In5GaN6 in P31m, Sn substituting for In (site 2 of 2), 1 in 15 by r2SCAN meta-GGA -> substitution energy 0.67 eV
MoO3 in P4/nmm by DFT (PBE) -> volume 14.7 Å³/atom; vs expt.: MoO3 (Pnma): volume = 12.69 Å³/atom (diffraction)
BiSbSeTe$_2$, nanosheet by DFT (PBE) -> mean electron mass 0.10 m_e
BaSrTiSnO$_6$ in Pmmm, #47 by HSE06 hybrid DFT (remark: doubtful: it includes the strain energy of another functional's geometry) -> energy of mixing from Ba2TiSnO6 and Sr2TiSnO6 in the P4/mmm structure 2.224 meV/atom
CdHgS$_2$ in Pmn2$_1$, #31, (110)-oriented surface, 14.6 Å thick film by SevenNet-0 (machine-learned potential) -> surface energy 0.22 J/m2
AlGa$_3$As$_3$Sb in Pmm2, #25 by PET-MAD-S 1.6 (machine-learned potential) -> longitudinal speed of sound in a polycrystal 4.738 km/s, transverse speed of sound in a polycrystal 2.764 km/s, elastic Debye temperature 315.4 K
CdPtF$_6$ in R-3, #148, neutral vacancy on the Cd sublattice (V$_{Cd}$), simulation box of 32 atoms by HSE06 hybrid DFT -> calculated widest gap near the Fermi level 2.774 eV, calculated gap between filled and empty levels 0.000 eV, net spin moment of the cell 2 μB, largest spin moment on one atom 0.257 μB
VGe2 in P6222, (0001) surface, 4.4 Å film by DFT (PBEsol) -> density of states within about 0.2 eV of the Fermi level 0.940 states/eV per atom
BiSb3Te6 in Cm, sheet, 1 layer by PET-MAD-S 1.6 (machine-learned potential) (remark: doubtful: it includes the strain energy of another functional's geometry) -> energy of formation -0.04 eV/atom
WMoN$_2$ in P3m1, #156, neutral vacancy on the N sublattice (V$_{N}$) (site 3 of 4), simulation box of 32 atoms by DFT-LDA -> density of states within about 0.4 eV of the Fermi level 0.414 states/eV per atom
CuTaO$_3$ in Cmcm, #63, neutral vacancy on the O sublattice (V$_{O}$) (3-fold site), 30-atom cell, chemical potentials of the pure elements by r2SCAN meta-GGA (remark: doubtful: it relaxed to a cell whose proportions differ from the given one's by over 8%) -> defect formation energy 4.51 eV
InTe in P-6m2, #187, nanosheet, layer count 1 by PET-MAD-S 1.6+D3(BJ) (machine-learned potential) -> cleavage energy 0.29 J/m2
Pb$_4$Se$_3$S, nanosheet by DFT (PBE) -> ionization energy 4.46 eV
wurtzite CdTe, (11-20)-oriented surface, 9.3 Å thick film by RPBE+D3 -> ionization energy 5.37 eV; vs expt.: CdTe (F-43m): ionisation energy = 5.9 eV (photoemission threshold)
ZrNCl in R-3m, #166, nanosheet, layer count 1 by r2SCAN+D3(BJ) -> ionization energy 6.92 eV
AuInSn$_2$ in P4/mmm, #123, (110)-oriented surface, 9.7 Å thick film by DFT (PBE) (remark: doubtful) -> density of states within about 0.2 eV of the Fermi level 0.445 states/eV per atom